Simulation summary

VTiSiC₃ (space group No. 156), at 6 gigapascals; DFT-PBEsol; calculated VBM–CBM gap: 0.00 eV
HfMoSi₂C₄ (space group No. 156), (0001) in-plane biaxial strain of -2%; LDA+SOC; calculated VBM–CBM gap: 0.00 eV
Ba₃Be₃As₂PH₃ (space group No. 146); evGW0@r2SCAN; calculated VBM–CBM gap: 2.36 eV
NaCaCdSb (space group No. 216); HSEsol; calculated VBM–CBM gap: 0.27 eV
Sc₂GeSe (space group No. 12); DFT-r2SCAN; calculated VBM–CBM gap: 0.00 eV
Cu2HgSnTe2Se2 (space group Fmm2); optPBE-vdW; calculated VBM–CBM gap: 0.00 eV
Cd₂AuAg₆Zn₃ (space group No. 12); DFT-HSE06; calculated VBM–CBM gap: 0.00 eV
Ge₃Si₆C (space group No. 8); BLYP; calculated VBM–CBM gap: 0.19 eV
MgS₂O₆ (space group No. 146); DFT-r2SCAN; calculated VBM–CBM gap: 5.81 eV
vanadium dioxide (space group No. 194); r2SCAN+rVV10; calculated VBM–CBM gap: 0.00 eV; vs measured: VO2 (monoclinic): band gap = 0.6 eV (semiconducting phase, approximate value)
L12 FePt3 (space group Pm-3m), -1.6% biaxial strain in the (001) plane; WC (remark: not the ground state); calculated VBM–CBM gap: 0.00 eV
RbMgBi (space group No. 129), (110) in-plane biaxial strain of -0.75%; B1WC; calculated VBM–CBM gap: 1.15 eV
calcium telluride (space group No. 194), uniaxial strain ∥ [1-100]: +1%; DFT-HSE06; calculated VBM–CBM gap: 2.45 eV; vs measured: unstrained CaTe (Fm-3m): optical gap = 4.1 eV
HfZrTi₂S₈ (space group No. 156), uniaxial strain ∥ [11-20]: -3%; rev-vdW-DF2 (remark: doubtful: the gap is so narrow that the bands may be crossed or inverted); calculated VBM–CBM gap: 0.09 eV
Hg₃Zn₃Se₄Te₂ (space group No. 8), at 0.5 gigapascals; DFT-HSE06; calculated VBM–CBM gap: 0.80 eV
Mg₃Hf₄Zr₂ (space group No. 2), at 2 gigapascals; DFT-HSE06; calculated VBM–CBM gap: 0.00 eV
CaZrCu₂ (space group No. 123), in the CaZrIr₂ lattice; DFT-PBEsol; calculated VBM–CBM gap: 0.00 eV
AgMgZn₄ (space group No. 174); DFT-r2SCAN; calculated VBM–CBM gap: 0.00 eV
Cs₂Na₂TiTe₄ (space group No. 21); DFT-HSE06; calculated VBM–CBM gap: 2.18 eV
r-boron nitride, uniaxial strain ∥ [11-20]: -1%; TASK; calculated VBM–CBM gap: 5.62 eV; vs measured: unstrained BN (3-layer polytype, R3m): optical gap = 5.95 eV (8 K, micro-photoluminescence)
Zr₂Al (space group No. 38); DFT-PBEsol; calculated VBM–CBM gap: 0.00 eV; vs measured: Zr2Al (phase not stated): band gap = 0 eV (metallic, no gap)
LiAgAl₂Se₄ (space group No. 121); SCAN; calculated VBM–CBM gap: 2.03 eV
Au₄Al₃ (space group No. 139), +3.6% [110]/[001] shear strain; DFT-HSE06; calculated VBM–CBM gap: 0.00 eV
TaCo₂Ru (space group No. 123); DFT-HSE06; calculated VBM–CBM gap: 0.00 eV
Sc₂OSeF₂ (space group No. 166); GW (G₀W₀@r2SCAN); calculated VBM–CBM gap: 3.36 eV
Ca₃Cd₂Sb₄ (space group No. 12); r2SCAN+SOC; calculated VBM–CBM gap: 0.00 eV
Ga2AlN2P (space group P3m1), -2% biaxial strain in the (11-20) plane; DFT-HSE06; calculated VBM–CBM gap: 0.00 eV
MgHgSn2P4 (space group I-4), +1.6% uniaxial strain along [001]; DD-RSH-CAM; calculated VBM–CBM gap: 1.23 eV
calcium fluorosilicate (space group No. 148); DFT-r2SCAN; calculated VBM–CBM gap: 8.74 eV
HfRu₄Pt (space group No. 216); DFT-r2SCAN; calculated VBM–CBM gap: 0.00 eV
BaAg2S2 (space group P-3m1); HSE12; calculated VBM–CBM gap: 2.30 eV
Cs2PdS2 (space group Immm); r2SCANh; calculated VBM–CBM gap: 2.02 eV